DFT results

r²SCAN predicts that a (112)-oriented surface of CrVO4-type FeO4P has an IP of 7.70 eV.
r2SCAN+rVV10 gives GaHf2Sb3 (P-4m2) a B_0 of 105 GPa.
PBEsol predicts that Ba3Ga3N5 (C2/c) (compare: mixture) has a PBEsol equilibrium volume of 17.01 Å^3/atom and an E_f (PBEsol) of -0.633 eV/atom. In experiments on Ba3Ga3N5 (C2/c), the volume is 17.38 Å³/atom (293 K, diffraction).
the study of adsorption in HSE06 (starting from r2SCAN's structures) predicts that a (10-10)-oriented surface of ordered Zr0.75Ti0.25As (P3m1) (remark: on one of two sides that nearly tie) has an adsorption energy E_ads of H at the HSE06 level of -0.82 eV, an E_ads of OH (HSE06) of -1.888 eV and a HSE06 adsorption energy difference E_ads(H) − E_ads(OH) of 1.07 eV.
r2SCAN+U gives V9O17 (P-1) a volume increase of the Li-filled structure relative to the unfilled host of 2.1 %, a V_avg for Li intercalation of 2.05 V, an energy above competing phases after full Li insertion of 33 meV/atom, a number of Li atoms inserted per formula unit of 1 and an average binding energy of interstitial Li of 2.05 eV.
r²SCAN predicts that CoMoPt2 (P4/mmm) has a heat of formation of -0.09 eV/atom.
r2SCAN+rVV10, from the Fermi surface predicts that Ba2CuRh (P6_3/mmc) has a ⟨ω_p⟩ of 2.04 eV.
r²SCAN predicts that HoMgNi (P-62m) has a modulus of elasticity in shear of 18 GPa and an elastic modulus of 51 GPa.
r²SCAN gives CaB4S7 (Pmn21) a heat of formation of -0.78 eV/atom.
r²SCAN gives Ba2IrO4 (I4/mmm) (remark: the magnetic order is undecided) a largest atom-resolved magnetic moment of 0.41 μ_B, a μ_0M_s of 0.10 T, a modulus of the electron spin polarization P(E_F) of 35 % and an E(lowest non-FM order) − E(FM) of 0.0 meV per magnetic atom. In experiments on it, the ordered moment is 0.34 μB (for Ir, muon spin rotation).
r²SCAN predicts that a (110)-oriented surface of GeTh2 (I4/mcm) has a r2SCAN molecular adsorption energy of H2O of -0.90 eV.
r²SCAN predicts that Al2Ti5N3 (R-3m) has a theoretical density of 4.52 g/cm^3, an energy relative to competing phases of 9 meV/atom, a cohesive energy E_c of 5.91 eV/atom and a total DOS at the Fermi energy of 0.53 per eV per atom.